Simulation summary

Crystal, Space group, measured, Theory, Atomic volume [Å³ per atom]
SnSi₇, "Pm, monoclinic", -, DFT (LDA), 21.3
body-centered cubic Nb, -, volume 17.98 Å³/atom (diffraction), PET-MAD-S 1.6 (machine-learned potential), 18.2